Calculated properties

ordered Cs3AuI1.5Br0.5 (C2, No. 5) was studied in PET-OMat-S (machine-learned potential), where its formation energy from the elements equals -1.26 eV per atom.
Within AM05, Cu2CdSnSeTe3 (Cm, No. 8) (under uniaxial strain of +1.5% in the [010] direction) is found to have a density of electronic states g(E) within roughly 0.2 eV on either side of the Fermi level of 0.050 states/eV per atom.
Within PET-MAD-S 1.6 (machine-learned potential), RbKPdBr2Cl2 (P2/m, No. 10) is found to have an arithmetic mean of the Voigt and Reuss shear moduli of 7.63 GPa, an isotropic Young's modulus in the Voigt–Reuss–Hill (VRH) scheme of 19.14 GPa, a max. Γ phonon freq. (computed cell) of 312.8 cm-1, a formation energy referenced to the Pmmm phases of RbKPdBr4 and RbKPdCl4 of -1.831 meV/atom, a ν_H of 0.254 and a longitudinal sound speed in the polycrystalline material of 2.633 km/s.
AgAu5Sn2 (I4/mmm, No. 139) was studied in PET-MAD-S 1.6 (machine-learned potential), where its formation energy from the elements equals 0.02 eV per atom.
MgMnPt4Au2N2 (I4/mmm, No. 139) (keeping the MgMnNi4Au2N2 lattice) was studied in HISS, where its density of electronic states g(E) within roughly 0.2 eV on either side of the Fermi level equals 0.236 states/eV per atom, its spin polarisation of the electronic states near the Fermi level equals -6.84 % and its largest atomic spin magnetic moment equals 3.459 μB.
Within PBEsol+DMFT, γ′-TiCo3 is found to have a largest persistent d-electron local moment in the paramagnet of 0.368 μB, a maximum equal-time d-shell moment of 1.616 μB and a m*/m_band of 1.684.
Within LDA, Ba2Zn2SiPb (P-6m2) is found to have an average volume per atom of 28.0 Å³/atom.
Sr4PtAu (P4/mmm) was studied in LDA, where its formation energy from the elements equals -0.59 eV per atom.
Within r²SCAN, Pt3STe3Se2 (R3, No. 146) (remark: doubtful: it includes the strain energy of another functional's geometry) is found to have a formation energy referenced to the R3 phases of Pt3SSe5 and Pt3STe5 of 14.56 meV/atom.
Within r²SCAN, ordered In1.5Al0.5S3 (R3, No. 146) (remark: without LO-TO splitting) is found to have a highest optical phonon frequency at Γ of 356 cm-1.
Within DD-PBE0, ordered Mg0.125Cd0.875S0.125Se0.875 (P3m1, No. 156) is found to have a calculated E_g^dir of 1.794 eV.
Pt2Ag3 (R-3m, No. 166) was studied in r2SCAN+rVV10, where its average volume per atom equals 15.9 Å³/atom.
CsRb2AuF4 (Imm2, No. 44) was studied in PBE0, where its wavenumber of the lowest-lying optical phonon at the Brillouin zone centre (negative if imaginary) equals -178.7 cm-1.
Within BLYP, body-centered cubic Sr (remark: doubtful: the pseudopotential, basis or grid may have caused an error) is found to have an average volume per atom of 52.6 Å³/atom. Measurements on Sr (Fm-3m) find a volume of 56.32 Å³/atom (diffraction).
Within PBEsol, MgIn8 (I4/mmm, No. 139) is found to have a wavenumber of the lowest-lying optical phonon at the Brillouin zone centre (negative if imaginary) of 32.37 cm-1.
Within HSE06+BSE, ordered Cs0.5K0.5Br (R-3m, No. 166) (at p = 2 GPa) is found to have an index of refraction at 589 nm (excitons included) of 1.843.